DFT results

## PtCuAl3 in P3m1, #156, +2% (0001) biaxial strain, out-of-plane dimension fixed
DFT (r2SCAN) results
remark: without LO-TO splitting
top optical phonon: 366 cm-1

## rock-salt indium phosphide in Fm-3m, #225
DFT-LDA results
bulk modulus: 90 GPa
experimental value: bulk modulus 130 GPa (NaCl, high-pressure phase, extrapolated to zero pressure, ADXD)

## InGa4As5 in R3m
DFT (PBEsol) results
volume: 23.7 Å³/atom

## Ge2Si in C2/m, at 2 GPa
PET-OMat-S (machine-learned potential) results
remark: without LO-TO splitting
top optical phonon: 466 cm-1

## CoCu in R-3m, #166
SevenNet-l3i5 (machine-learned potential) results
elastic Debye temperature: 416.7 K

## L10 MnPd
DFT (PBE) results
remark: not the ground state
density of states within about 0.2 eV of the Fermi level: 0.378 states/eV per atom
mean Fermi velocity: 6.298 10⁵ m/s
spin polarisation near the Fermi level: -33.00 %
largest spin moment on one atom: 4.222 μB
experimental value: MnPd (CuAuI type, P4/mmm): ordered moment 4.4 μB (for Mn, 298 K, neutron diffraction)

## MoW2S3Se3, freestanding sheet
DFT (PBE) results
remark: doubtful
ionization energy: 5.86 eV

## Ga5AlPAs5 in P3m1, +1.5% uniaxial strain along [1-100]
HSE06@PBE results
calculated smallest direct gap: 1.081 eV

## VRuO4 in Cmmm, #65, -1% isotropic strain within the (001) plane
DFT (PBEsol) results
volume: 9.8 Å³/atom

## CoNi3SiPb3 in Pm
DFT (PBEsol) results
mean distance from the Pb site to its first shell of neighbours: 2.823 Å

## Ga2Al2B3As7 in I-4m2
PET-MAD-S 1.6 (machine-learned potential) results
shear modulus (Hill average): 62.38 GPa
Young's modulus (Hill average): 151.0 GPa
elastic constant C11: 173.4 GPa
elastic constant C12: 26.96 GPa
elastic constant C13: 53.99 GPa
elastic constant C33: 167.4 GPa

## Ti2Ru4RhAl3 in P4mm, #99
DFT-LDA results
density of states within about 0.2 eV of the Fermi level: 0.475 states/eV per atom

## Na2Co2Ge2O7 in Ama2
PBE+U results
net moment: 0.00 μB/atom

## trigonal selenium, +3.6% isotropic strain within the (11-20) plane
PBE+D3(BJ) results
volume: 25.4 Å³/atom
experimental value: unstrained Se (P3121): volume 27.26 Å³/atom (diffraction)

## Zn2SSe in Cm, #8, -0.5% isotropic strain within the (100) plane
DFT (PBEsol) results
longest distance from Zn to its first shell of neighbours: 2.434 Å
strain normal to the (100) plane: 0.328 %

## Cd7Pb in P4/mmm, #123
MACE-MPA-0 (machine-learned potential) results
volume: 24.3 Å³/atom

## CdSn5S6 in Cmm2, #35
DFT (PBEsol) results
remark: doubtful: it includes the strain energy of another functional's geometry
energy of formation: -0.39 eV/atom

## Ti5CoSb2 in I4/mcm, +3% biaxial strain in the (100) plane, other dimensions held
r2SCAN+rVV10 results
density of states within about 0.4 eV of the Fermi level: 1.245 states/eV per atom

## SrBrI, freestanding sheet
MACE-MPA-0 (machine-learned potential) results
remark: without LO-TO splitting
top optical phonon: 143 cm-1

## Fe8Co7Ni in P4/mmm
DFT (PBEsol) results
calculated band gap: 0.00 eV

## TiPtSi in Pnma, #62, +3% isotropic strain within the (001) plane
DFT (PBEsol) results
lattice constant a: 6.491 Å
lattice constant b: 3.893 Å
lattice constant c: 7.179 Å
density: 9.923 g/cm³
mean distance to the nearest neighbour: 2.466 Å
shortest distance from Ti to its first shell of neighbours: 2.627 Å
experimental value: TiPtSi (Pnma): a = 6.335, b = 3.801, c = 7.336 Å (powder XRD, on the paper's own axes)

## fcc ruthenium
DFT-LDA results
volume: 13.1 Å³/atom
experimental value: Ru (P63/mmc): volume 13.55 Å³/atom (diffraction)

## GaAl4As5 in Imm2
DFT (PBE) results
energy of formation: -0.48 eV/atom

## MoWNi in P3m1, #156
DFT (r2SCAN) results
calculated band gap: 0.00 eV